Computed values

When MoN (phase not stated) is measured, the work function is 5.33 eV (capacitor top electrode material). Calculations on a (11-20) slab of MoN [P63/mmc, #194] (t_film = 4.2 Å) with DFT (PBE) yield an electron work function of 4.13 eV.

Calculations on a (0 1 0) slab of ZrRuP [Pnma, #62] (t_film = 3.9 Å) with vdW-DF-C09 yield an electron work function of 3.94 eV.

With DFT (PBEsol), we obtain for a (10-10) slab of Ta2NbN3 [P-62c, #190] (t_film = 9.0 Å) an electron work function of 4.58 eV.

With optB88-vdW, we obtain for a (0 0 1) slab of Sn4Ge3 [C2/m, #12] (t_film = 6.1 Å) an electron work function of 4.04 eV.

With optB88-vdW, we obtain for the (11-20) surface of ZrSiC2 [P63mc] (5.0 Å film) an electron work function of 3.42 eV.

With r2SCAN meta-GGA, we obtain for a (10-10) slab of HfNbC2 [R-3m, #166] (t_film = 3.7 Å) an electron work function of 3.15 eV.

Calculations on a (1 1 0) slab of NiSiAs [F-43m, #216] (t_film = 9.9 Å) with DFT-LDA yield an electron work function of 4.96 eV.

In experiments on Li (Im-3m), the work function is 2.9 eV. With DFT (PBE), we obtain for a (1 1 0) slab of Li [Im-3m, #229] (t_film = 9.7 Å) an electron work function of 3.29 eV.

With r2SCAN meta-GGA, we obtain for the (001) surface of RhGe [Pnma] (12.9 Å film) an electron work function of 4.67 eV.

Calculations on a (0 1 0) slab of Co2Ag2Al3 [Cm, #8] (t_film = 4.3 Å) with SCAN yield an electron work function of 4.23 eV.

Calculations on a (11-20) slab of PbSnSb2 [P-6m2, #187] (t_film = 7.7 Å) with DFT (PBE) yield an electron work function of 4.23 eV.

In experiments on Ag (phase not stated), the work function is 4.26 eV (relatively uncertain value, photoemission). Calculations on a (0001) slab of Ag [R-3m, #166] (t_film = 14.2 Å) with vdW-DF-cx yield an electron work function of 4.64 eV.

Calculations on a (1 0 0) slab of Hf4AuCu [C2/m, #12] (t_film = 22.9 Å) with DFT (PBE) yield an electron work function of 3.93 eV.

Calculations on a nanosheet of BiTaSe4 with DFT-LDA yield an electron work function of 5.68 eV.

Calculations on a (0 0 1) slab of rock-salt AlAs [Fm-3m, #225] (t_film = 13.1 Å) with MS2 yield an electron work function of 4.78 eV.

Calculations on a (010) slab of ordered Sc0.5In0.5N (≈8-Å-thick layer, film plane {110} in the underlying cubic frame, outermost Sc exchanged for Y) with DFT (PBE) (remark: doubtful) yield an electron work function of 3.66 eV.

Calculations on the (0001) surface of Zr3CN [R-3] (5.3 Å film) with DFT (PBEsol) yield an electron work function of 4.51 eV.

Calculations on a (0 0 1) slab of GaHg [P213, #198] (t_film = 11.4 Å) with DFT (PBE) yield an electron work function of 4.17 eV.

In experiments on VO2 (P21/c), the work function is 4.81 eV. With DFT (PBEsol), we obtain for the (100) surface of rutile VO2 [P42/mnm] (11.3 Å film) an electron work function of 5.77 eV.

Calculations on a (1 0 0) slab of K2Au3 [Immm, #71] (t_film = 7.3 Å) with DFT (PBEsol) yield an electron work function of 3.20 eV.

Measurements on TaS2 (P63/mmc) find a work function of 5.6 eV. With rSCAN, we obtain for a nanosheet of 2H-TaS2 (5L) an electron work function of 6.12 eV.

With DFT (PBE), we obtain for a (1 1 0) slab of Co2NiSi6 [Immm, #71] (t_film = 9.2 Å) an electron work function of 5.14 eV.

With DFT (PBE), we obtain for a (1 1 1) slab of L12 MnNi3 (t_film = 6.2 Å) an electron work function of 4.79 eV.

With DFT (PBE), we obtain for a (1 0 0) slab of TaMo [Cmmm, #65] (t_film = 6.4 Å) an electron work function of 3.92 eV.

Calculations on a nanosheet of HfSeTe [P3m1, #156] (5L) with optB88-vdW (remark: doubtful) yield an electron work function of 5.02 eV.

Calculations on a (11-20) slab of ordered Hf0.5Zr0.5 [P-6m2, #187] (t_film = 6.3 Å) with DFT (PBE) yield an electron work function of 2.54 eV.

Calculations on the (010) surface of PtPd3Ni2Si3 [Amm2] (5.3 Å film) with DFT (PBEsol) yield an electron work function of 4.74 eV.

With PBE+D3, we obtain for a (10-10) slab of MgGeN2 [R-3m, #166] (t_film = 4.3 Å) an electron work function of 4.80 eV.

Calculations on the (11-20) surface of GeSnC2 [R3m] (3.4 Å film) with DFT (PBEsol) yield an electron work function of 4.12 eV.

Calculations on a nanosheet of WMo3SeTe7 [Pm, #6] (number of layers: 1) with PBE+D3(BJ) yield an electron work function of 4.38 eV.

With DFT (PBEsol), we obtain for a nanosheet of PdNb2S6 an electron work function of 5.67 eV.

When SnSe (Pnma) is measured, the work function is 3.9 eV. With HSE03, we obtain for the (110) surface of rock-salt SnSe [Fm-3m] (6.3 Å film) an electron work function of 4.20 eV.